[RPBE] γ-TiCu (P4/nmm, tetragonal): electronic density of states near the Fermi level (within about 0.2 eV) = 0.634 states/eV per atom, average Fermi velocity = 3.536 10⁵ m/s
[rev-vdW-DF2] ScAgGe (P-62m, hexagonal): electronic density of states near the Fermi level (within about 0.2 eV) = 0.192 states/eV per atom
[PBE] GaSe (P63/mmc), (10-10) surface, 13.0 Å film: electronic density of states near the Fermi level (within about 0.2 eV) = 0.357 states/eV per atom
[LDA] Cu2Sb-type MnAlGe (P4/nmm): electronic density of states near the Fermi level (within about 0.2 eV) = 0.636 states/eV per atom, near-EF spin polarization = -58.18 %, maximum site-projected spin moment = 1.676 μB; vs measured: ordered moment 1.7 μB (Cu2Sb type, for Mn, M(I) site)
[LDA] YAl2Ge2 (P-3m1): electronic density of states near the Fermi level (within about 0.2 eV) = 0.305 states/eV per atom
[AM05] Mg3Au (P63/mmc, hexagonal), (0001) face, film thickness 17.1 Å: electronic density of states near the Fermi level (within about 0.2 eV) = 0.344 states/eV per atom
[RPBE] YMnAs2 (P4/nmm, tetragonal), (100) face, film thickness 7.7 Å: electronic density of states near the Fermi level (within about 0.2 eV) = 0.542 states/eV per atom, near-EF spin polarization = 3.42 %, maximum site-projected spin moment = 2.947 μB
[PBEsol] HfTiN2 (P4/mmm), (110) surface, 11.1 Å film: electronic density of states near the Fermi level (within about 0.2 eV) = 0.404 states/eV per atom
[r2SCAN] ordered NiAs0.5Sb0.5 (P-6m2, hexagonal), (11-20) face, film thickness 9.4 Å: electronic density of states near the Fermi level (within about 0.2 eV) = 0.574 states/eV per atom
[LDA] orthorhombic TiNiSi (Pnma, orthorhombic), (001) face, film thickness 3.5 Å: electronic density of states near the Fermi level (within about 0.2 eV) = 1.171 states/eV per atom
[PBEsol] 4H-Ag (P63/mmc): electronic density of states near the Fermi level (within about 0.2 eV) = 0.273 states/eV per atom, average Fermi velocity = 13.53 10⁵ m/s
[LDA] PtNiSe2 (R3m, rhombohedral), free-standing 2D crystal, 4 ML: electronic density of states near the Fermi level (within about 0.2 eV) = 0.589 states/eV per atom
[r2SCAN] ordered Ta0.25Nb0.75C (R-3m, rhombohedral): electronic density of states near the Fermi level (within about 0.2 eV) = 0.343 states/eV per atom
[r2SCAN+rVV10] ordered InP0.5Sb0.5 (P3m1, trigonal): electronic density of states near the Fermi level (within about 0.2 eV) = 0.028 states/eV per atom
[r2SCAN] L10 NiPt (P4/mmm, tetragonal): electronic density of states near the Fermi level (within about 0.2 eV) = 1.034 states/eV per atom, average Fermi velocity = 3.978 10⁵ m/s, near-EF spin polarization = -64.09 %, maximum site-projected spin moment = 0.987 μB; vs measured: Ni0.5Pt0.5 (alloy, Fm-3m): ordered moment 0.28 μB (for Ni, magnetic diffuse neutron scattering)
[PBE] VMoAs2 (P-3m1), (10-10) surface, 5.7 Å film: electronic density of states near the Fermi level (within about 0.2 eV) = 0.890 states/eV per atom